| Compound | Space group | System | Theory | Remark | Result | experiment |
|---|---|---|---|---|---|---|
| Fe-Pt-Ni compound FePtNi6 | P4/mmm, #123 | -3% biaxial strain in the (001) plane | DFT-PBEsol | - | DOS near EF (about ±0.2 eV) 1.254 states/eV per atom; spin polarization around the Fermi energy -62.32 %; maximum spin magnetic moment on a single atom 2.767 μB; strain energy 21.14 meV atom⁻¹; average in-plane normal stress (+ tensile, − compressive) -10.64 GPa | - |
| CoNiGe2 | Pmn21 | +2% biaxial strain in the (001) plane | DFT (LDA) | - | calculated band gap 0.00 eV | - |
| Ag2BrCl | P4/mmm, #123 | - | DFT-PBE | - | density 6.339 g/cm³; mean nearest-neighbor separation 3.026 Å; unit cell dimension a 3.518 Å; c-axis lattice parameter 7.007 Å; average of the 14 shortest interatomic distances from the Ag site 3.245 Å | - |
| HfZrVN3 (hafnium zirconium vanadium nitride) | Imm2, #44 | +1% biaxial strain in the (001) plane | DFT-PBEsol | - | unit cell dimension a 3.148 Å; b 4.477 Å; c-axis lattice parameter 9.245 Å; density 9.246 g/cm³; mean nearest-neighbor separation 2.176 Å; shortest N–neighbor distance in the first coordination shell 2.164 Å | - |
| KSrFe4As4 (potassium strontium iron arsenide) | C2/m, #12 | -0.5% uniaxial strain along [001] | DFT (LDA) | - | calculated band gap 0.00 eV | - |
| InGaAl2O6 (indium gallium aluminum oxide) | Cm, #8 | +1.5% biaxial strain in the (010) plane, other dimensions held | DFT-PBEsol | - | hole conductivity effective mass (directional harmonic mean) 3.617 m_0; strain energy 5.419 meV atom⁻¹; average in-plane normal stress (+ tensile, − compressive) 5.605 GPa | - |
| MgCo6Ge6 (magnesium cobalt germanide) | P6/mmm, #191 | -3% biaxial strain in the (0001) plane | DFT-PBEsol | - | unit cell dimension a 4.843 Å; c-axis lattice parameter 7.744 Å; density 8.588 g/cm³; mean nearest-neighbor separation 2.423 Å; shortest Ge–neighbor distance in the first coordination shell 2.385 Å; distance from Ge to its farthest first-shell neighbor 2.612 Å | unstrained MgCo6Ge6 (P6/mmm): a = 5.071, c = 7.745 Å (diffraction) |
| Zr3Fe3B (zirconium iron boride) | Fd-3m, #227 | - | DFT-PBE | - | unit cell dimension a 12.11 Å | - |
| wurtzite MgSe | P63mc | +3.6% shear strain between [0001] and [11-20] | SevenNet-0 (machine-learned potential) | - | strain energy 1.832 meV atom⁻¹; shear stress component 0.585 GPa | - |
| Al3AsP2 | P3m1, #156 | - | DFT-PBEsol | - | volume 21.3 Å³/atom | - |
| HfZr3O8 (hafnium zirconium oxide) | P1, #1 | +3% uniaxial strain along [001], other dimensions held | HSE06@PBE | - | calculated direct band gap 5.758 eV | - |
| AlAsGaP | Pmm2, #25 | at 3 GPa | B3LYP | - | calculated band gap 2.47 eV | - |
| B2NP | P-6m2, #187 | - | r2SCAN+rVV10 | - | C13 2.28 GPa; C33 33.99 GPa; C44 9.35 GPa | - |
| AlAs2In2P | Cm, #8 | +1.6% uniaxial strain along [010], other dimensions held | DFT (LDA) | - | mean nearest-neighbor separation 2.449 Å; shortest Al–neighbor distance in the first coordination shell 2.351 Å; distance from Al to its farthest first-shell neighbor 2.478 Å | - |
| La2YLuO6 (lanthanum yttrium lutetium oxide) | P3m1, #156 | -1% biaxial strain in the (0001) plane | DFT-PBEsol | - | me* 1.48 m_0 | - |
| Hf5TiN6 (hafnium titanium nitride) | P4/mmm, #123 | +2% uniaxial strain along [100] | AM05 | - | volume 11.2 Å³/atom | - |
| Mg4ZnO5 | R-3m | - | DFT (r2SCAN) | doubtful: it includes the strain energy of another functional's geometry | formation enthalpy -2.68 eV atom⁻¹ | - |
| AsGa3Sb2 | Cc, #9 | Cc order | PET-MAD-S 1.6 (machine-learned potential) | - | relative energy vs. Imm2 ordering -1.444 meV atom⁻¹ | - |
| CoPtSi2 (cobalt platinum silicide) | P21, #4 | +2.25% biaxial strain in the (010) plane, other dimensions held | DFT-PBEsol | - | DOS near EF (about ±0.2 eV) 0.414 states/eV per atom; strain energy 15.65 meV atom⁻¹; average in-plane normal stress (+ tensile, − compressive) 8.387 GPa | - |
| Cd2O4Si | Pbam, #55 | - | SevenNet-l3i5 (machine-learned potential) | - | minimum optical phonon frequency ω_min at the Γ point (imaginary modes negative) 78.43 cm-1 | - |
| RuB2-type B2Os | - | - | RPBE | - | formation enthalpy -0.23 eV atom⁻¹ | - |
| NiCdGe8 (nickel cadmium germanide) | C222, #21 | - | DFT (r2SCAN) | doubtful: it includes the strain energy of another functional's geometry | formation enthalpy 0.29 eV atom⁻¹ | - |
| Y2ScAlO6 (yttrium scandium aluminum oxide) | P4/mmm, #123 | on the lattice of Bi2ScAlO6 | DFT-PBE | - | mean nearest-neighbor separation 2.080 Å; average of the 12 shortest interatomic distances from the Y site 2.788 Å | - |
| YSc3GaN5 (yttrium scandium gallium nitride) | R3m, #160 | - | DFT (r2SCAN) | - | me* 0.33 m_0 | - |
| PbBi2Te4 | - | sheet | vdW-DF-C09 | - | electron affinity 4.31 eV | - |
| Ta-W compound TaW6 | C2/m, #12 | - | GFN1-xTB (tight binding) | - | volume 16.6 Å³/atom | - |
| NaLiClBr | R3m | - | DFT-PBE | - | me* 0.39 m_0 | - |
| CuPt-ordered AsIn2Sb | - | +1.6% biaxial strain in the (11-20) plane | DFT-PBEsol | - | unit cell dimension a 4.502 Å; c-axis lattice parameter 22.23 Å; density 5.519 g/cm³; mean nearest-neighbor separation 2.704 Å; shortest As–neighbor distance in the first coordination shell 2.661 Å; distance from As to its farthest first-shell neighbor 2.728 Å | - |
| Sr3HfMoO7 (strontium hafnium molybdenum oxide) | I4mm, #107 | - | DFT-PBE | - | formation enthalpy -2.85 eV atom⁻¹ | - |
| Pb2Se3Te3Zr2 | Amm2, #38 | - | PET-OMat-S (machine-learned potential) | - | minimum optical phonon frequency ω_min at the Γ point (imaginary modes negative) -56.57 cm-1 | - |
| Ge2O8SiZr | P3m1, #156 | - | DFT-PBEsol | - | volume 22.1 Å³/atom | - |
| S5Se3VW3 | P3m1, #156 | - | optB88-vdW | - | magnetic moment per atom 0.07 μB/atom | - |